Calculated properties

Calculations on NaCl-type hafnium monocarbide (+3% biaxial strain in the (110) plane) with MACE-MPA-0 (machine-learned potential) yield a V/N of 13.1 Å³/atom.

Experimentally, InAs (F-43m) has a volume of 27.79 Å³/atom (diffraction). With PET-OMat-S (machine-learned potential), we obtain for wurtzite indium(III) arsenide (space group P6_3mc) a V/N of 29.7 Å³/atom.

Calculations on Sr2ZrTiO6 (space group Pmm2) with LDA yield a V/N of 12.7 Å³/atom.

Calculations on TiFeCoPt (space group P4mm) with SevenNet-0 (machine-learned potential) yield a V/N of 13.3 Å³/atom.

With PET-OMAD-S (machine-learned potential), we obtain for Hf4CN3 (space group Cmmm) a V/N of 11.6 Å³/atom.

Calculations on TmTiFe10Ni (space group Imm2) with PBE yield a V/N of 12.8 Å³/atom.

With PBEsol, we obtain for BST50 (BaSrTi2O6) (space group P4mm) (-1.5% biaxial strain in the (001) plane) a V/N of 12.1 Å³/atom.

Calculations on silver zinc tin sulfide (Ag2ZnSnS4) (space group I-4) with SevenNet-0 (machine-learned potential) yield a V/N of 23.7 Å³/atom.

Calculations on Ga2NP (space group P3m1) (+1.2% uniaxial strain along [0001]) with PBEsol yield a V/N of 15.6 Å³/atom.

With PBEsol, we obtain for TaNbP2 (space group Pc) a V/N of 15.5 Å³/atom.

Calculations on GeSi2N4 (space group Pm) (-3% uniaxial strain along [001]) with PBE yield a V/N of 11.1 Å³/atom.

Calculations on PbGe7 (space group Pmm2) with LDA yield a V/N of 24.1 Å³/atom.

With PBE, we obtain for Sn3Ge3Si2 (space group P3m1) (at 3 GPa) a V/N of 25.8 Å³/atom.

With PET-OMat-S (machine-learned potential), we obtain for TaWMo (space group Fmm2) a V/N of 16.6 Å³/atom.

With PBE, we obtain for SnGeSi (space group Imm2) (+1% uniaxial strain along [100]) a V/N of 26.7 Å³/atom.

Calculations on In3PAs2 (space group I-4m2) with PBE yield a V/N of 28.5 Å³/atom.

Experimentally, unstrained Cu (Fm-3m) has a volume of 11.49 Å³/atom (180 K, diffraction). Calculations on hcp copper (space group P6_3/mmc) (+1% uniaxial strain along [11-20]) with PBE yield a V/N of 12.0 Å³/atom.

With PET-OMat-S (machine-learned potential), we obtain for MgCdZn2S4 (space group P3m1) (P3m1 order with 40% unlike pairs) a V/N of 22.4 Å³/atom.

With SCAN, we obtain for NaMg14Ta (space group P-6m2) a V/N of 22.1 Å³/atom.

With PET-OMat-S (machine-learned potential), we obtain for GaAl4P4As (space group R3m) (at 4 GPa) a V/N of 20.4 Å³/atom.

With PBEsol, we obtain for LiPbAlBi2 (space group Pmmm) (+1.2% biaxial strain in the (001) plane) a V/N of 32.8 Å³/atom.

Calculations on Ti2SiGe (space group Pmmm) (-0.5% biaxial strain in the (001) plane) with r2SCAN yield a V/N of 15.3 Å³/atom.

With r2SCAN, we obtain for Pb2GeSi5 (space group Cm) (-3% uniaxial strain along [010]) a V/N of 24.2 Å³/atom.

With PBE+D3(BJ), we obtain for KHg3O2 (space group Pmma) a V/N of 26.5 Å³/atom.